Simulation summary

1. Co₃Pd₃In₂Bi₂ in Pmm2: PBEsol lattice constant a 4.388 Å, lattice constant b 5.299 Å, lattice constant c 7.609 Å, density 10.73 g/cm³, mean distance to the nearest neighbour 2.529 Å, shortest distance from Co to its first shell of neighbours 2.407 Å
2. MnTiO₃-I: PBE volume 11.0 Å³/atom; vs expt.: volume 10.89 Å³/atom (diffraction)
3. H₂CoO₂ in P-3m1, under biaxial strain of +0.8% in the (0001) plane: rev-vdW-DF2 volume 7.8 Å³/atom
4. GeSi₂ in P-3m1, uniaxial strain ε = -1.2% along [1-100]: PBE hole mass (harmonic mean over directions) 0.174 m_e
5. rock salt InSe: PBE+D3(BJ) density 6.510 g/cm³, mean distance to the nearest neighbour 2.913 Å, lattice constant a 5.826 Å, shortest distance from In to another atom 2.913 Å; vs expt.: InSe (phase not stated): density 5560 kg/m³
6. Li₂SbAsO₆ in R-3, R-3 configuration, 0% heteroatomic pairs: HSE06 (remark: doubtful: it includes the strain energy of another functional's geometry) energy relative to the R3 order 29.20 meV/atom
7. MgZnO2 in P3m1: PBE bulk modulus 121 GPa
8. MgCdIn₄O₈ in F-43m, uniaxial strain ε = -2% along [110]: PBEsol energy relative to the unstrained cell 2.581 meV/atom, uniaxial stress, positive in tension -2.924 GPa
9. TiSnS3Se in P3m1: PBE+D3(BJ) (remark: without LO-TO splitting) top optical phonon 364 cm-1
10. GeBi₄Te₇ in P-3m1: rVV10 volume 34.8 Å³/atom
11. SnWO₅ in Pm: PET-OMat-S (machine-learned potential) bulk modulus 116 GPa
12. TaAsCl in P-3m1: PBE (remark: doubtful: it includes the strain energy of another functional's geometry) energy relative to the P-6m2 order with 33% unlike pairs 8.749 meV/atom
13. ZrSSe, freestanding sheet: PBE+SOC ionization energy 5.63 eV
14. Ni₂AuSn in P4₂/mmc: LDA density of states within about 0.4 eV of the Fermi level 0.629 states/eV per atom
15. tetragonal PbTiO₃ in P4mm, under biaxial strain of +1% in the (110) plane: PBE0 theoretical smallest direct gap 4.623 eV
16. hcp Cu in P6₃/mmc: PBE density 8.787 g/cm³, mean distance to the nearest neighbour 2.570 Å, lattice constant a 2.571 Å, lattice constant c 4.195 Å, mean distance from the Cu site to its 12 nearest neighbours 2.570 Å; vs expt.: Cu (fcc, Fm-3m): density 8.9 g/cm³ (298 K)
17. Zn2SnGeO6 in R3: PBE hole mass (harmonic mean over directions) 2.453 m_e
18. TiCrNbN₃ in Imm2, at 16 gigapascals: PBEsol lattice constant a 2.949 Å, lattice constant b 4.174 Å, lattice constant c 8.774 Å, density 7.220 g/cm³, mean distance to the nearest neighbour 2.035 Å, mean distance from the Ti site to its 6 nearest neighbours 2.071 Å
19. Ba2BiTaO6 in R-3, +2% biaxial strain in the (0001) plane: PBEsol lattice constant a 6.210 Å, lattice constant c 14.39 Å, density 7.886 g/cm³, mean distance to the nearest neighbour 2.194 Å, longest distance from Ba to its first shell of neighbours 3.116 Å, strain normal to the (0001) plane -1.784 %
20. HfTi₂VS₈ in Pmmm, under biaxial strain of -1% in the (100) plane: PBE net moment 0.08 μB/atom
21. Na3As-type Rb₃Sb, uniaxial strain ε = -1.5% along [1-100]: PBEsol lowest optical phonon at the zone centre (negative if imaginary) 29.45 cm⁻¹
22. antiperovskite Sr₃SnO, uniaxial strain ε = -2% along [110]: PBE energy relative to the unstrained cell 3.077 meV/atom, uniaxial stress, positive in tension -1.786 GPa
23. SnGeSiN4 in Pm, +1% uniaxial strain along [100], other dimensions held: HSE06@PBE theoretical band gap 2.97 eV
24. HfGeSi₄N₈ in Pm, under biaxial strain of -1.2% in the (001) plane: PBEsol volume 11.5 Å³/atom
25. ZrCo₆Si₆ in P6/mmm: r2SCAN energy of formation -0.48 eV/atom
26. Ge₂TeSe, freestanding sheet: PBE theoretical smallest direct gap 0.927 eV
27. LiMn₂F₆ in P321: PBE+U lattice constant a 8.843 Å, lattice constant c 4.750 Å
28. HfWO5 in I4mm: vdW-DF-cx energy of formation -2.70 eV/atom
29. Cs₂NaCrF₆ in Fm-3m: PBE bulk modulus 36 GPa
30. NbWTe4, sheet: PBEsol work function 4.96 eV
31. YSc₂In₂N₅ in Immm: PBEsol density 6.404 g/cm³, mean distance to the nearest neighbour 2.270 Å, lattice constant a 3.269 Å, lattice constant b 4.657 Å, lattice constant c 16.30 Å, mean distance from the In site to its 6 nearest neighbours 2.338 Å
32. sinoite (Si₂N₂O), under biaxial strain of +3% in the (010) plane: HSE06 theoretical band gap 5.87 eV